First-principles data

PBEsol gives Cd8SSe7 (Pm) a cell volume per atom of 27.8 A^3/atom.

Experimentally, unstrained K2SiF6 (Fm-3m) has a volume of 14.95 Å³/atom (298 K, diffraction). PBE gives cubic K2SiF6 (Fm-3m) (-0.8% [001] uniaxial strain) a cell volume per atom of 15.6 A^3/atom.

PBEsol gives intermetallic GdBi (Fm-3m) (under biaxial strain of +0.8% in the (111) plane) a cell volume per atom of 31.4 A^3/atom.

rev-vdW-DF2 predicts that Ge2SSe (P2_1/m) (+0.75% [010] uniaxial strain) has a cell volume per atom of 22.2 A^3/atom.

PBE gives HfZr2TiN4 (hafnium zirconium titanium nitride) (P2/m) a cell volume per atom of 11.4 A^3/atom.

PET-MAD-S 1.6 (machine-learned potential) predicts that AlBP2 (P3m1) has a cell volume per atom of 15.9 A^3/atom.

PBE gives ScIrSi3 (scandium iridium silicide) (I4mm) a cell volume per atom of 16.4 A^3/atom.

PET-OMAD-S (machine-learned potential) predicts that intermetallic Rb3Ag3Bi2 (P-6m2) has a cell volume per atom of 34.0 A^3/atom.

SevenNet-l3i5 (machine-learned potential) gives LiMg14BiO16 (lithium magnesium bismuth oxide) (P4/mmm) a cell volume per atom of 10.3 A^3/atom.

r2SCAN predicts that Ba2PbTiO6 (barium lead titanium oxide) (P4mm) has a cell volume per atom of 14.4 A^3/atom.

PET-MAD-S 1.6 (machine-learned potential) gives SrPbTi2O6 (Pmm2) (at 4 GPa) a cell volume per atom of 11.9 A^3/atom.

r²SCAN+D4 gives In2Ga2Sb3P (R3m) a cell volume per atom of 29.3 A^3/atom.

PBEsol gives BaSrHf2O6 (barium strontium hafnium oxide) (Amm2) a cell volume per atom of 13.9 A^3/atom.

GFN1-xTB (tight binding) predicts that GeSi3C3Sn (P3m1) has a cell volume per atom of 14.3 A^3/atom.

MACE-MPA-0 (machine-learned potential) predicts that TiCrS2 (titanium chromium sulfide) (P-3m1) has a cell volume per atom of 15.3 A^3/atom.

Experiment gives unstrained Se (P3121) a volume of 27.26 Å³/atom (diffraction). PBE+D3(BJ) gives gray Se (+2% [11-20] uniaxial strain) (remark: doubtful: it relaxed to a cell whose proportions differ from the given one's by over 8%) a cell volume per atom of 24.7 A^3/atom.

WC predicts that Mg3ZnO4 (Cmmm) has a cell volume per atom of 9.6 A^3/atom.

rev-vdW-DF2 gives VMoC (P3m1) (+1% biaxial strain in the (11-20) plane) a cell volume per atom of 11.9 A^3/atom.

PBE+D3(BJ) predicts that W4S5Se3 (Pm) (ordered Pm structure with 54% unlike-atom pairs) has a cell volume per atom of 18.4 A^3/atom.

In the lab, Cs2NaAlF6 (R-3m) shows a volume of 16.42 Å³/atom (diffraction). PBE predicts that Cs2NaAlF6 (cesium sodium aluminum fluoride) (Fm-3m) has a cell volume per atom of 16.7 A^3/atom.

PBEsol gives Na2VMoO4 (sodium vanadium molybdenum oxide) (C2/m) (under biaxial strain of +3% in the (010) plane) (remark: doubtful) a cell volume per atom of 10.6 A^3/atom.

In experiments on unstrained CdTe (F-43m), the volume is 34.01 Å³/atom (diffraction). rSCAN gives rock-salt CdTe (under biaxial strain of -4.5% in the (001) plane) a cell volume per atom of 26.9 A^3/atom.

PBE+D3 predicts that Ga2SeS (P6_3mc) (-1% [1-100] uniaxial strain) has a cell volume per atom of 23.7 A^3/atom.

PBE gives intermetallic W7Nb (P-4m2) a cell volume per atom of 16.5 A^3/atom.

As measured, CuGaO2 (R-3m) has a volume of 11.32 Å³/atom (diffraction). SevenNet-l3i5 (machine-learned potential) gives CuGaO2 (copper gallium oxide) (R3m) a cell volume per atom of 12.4 A^3/atom.

PBE+D3(BJ) predicts that ZrVS4 (P-6m2) (-1% biaxial strain in the (0001) plane) has a cell volume per atom of 18.7 A^3/atom.

PET-MAD-S 1.6 (machine-learned potential) gives CuZrH6 (copper zirconium hydride) (R-3m) a cell volume per atom of 6.3 A^3/atom.

PBE gives Hf3ZrO8 (hafnium zirconium oxide) (P-4m2) a cell volume per atom of 11.3 A^3/atom.

rigid-ion Morse (force field) predicts that Ge3SiO8 (C2/m) (-1% uniaxial strain along [001]) has a cell volume per atom of 9.1 A^3/atom.

MACE-MPA-0+D3(BJ) (machine-learned potential) gives InGaSSe (P3m1) a cell volume per atom of 25.9 A^3/atom.

PBEsol predicts that In5AlP6 (P-4m2) has a cell volume per atom of 24.5 A^3/atom.

MACE-MPA-0 (machine-learned potential) predicts that MgZnO2 (magnesium zinc oxide) (P3m1) (-1.5% [11-20] uniaxial strain) has a cell volume per atom of 12.2 A^3/atom.